CrBr2 (space group C2/m, #12), transition: Néel by r2SCAN+rVV10 fit to orders => paramagnetic Curie temperature θp by total-energy mapping of magnetic orders -108 K; vs lab value: Curie-Weiss temperature -173 K (with the field in the plane of the layers, from the magnetic susceptibility, on a single crystal)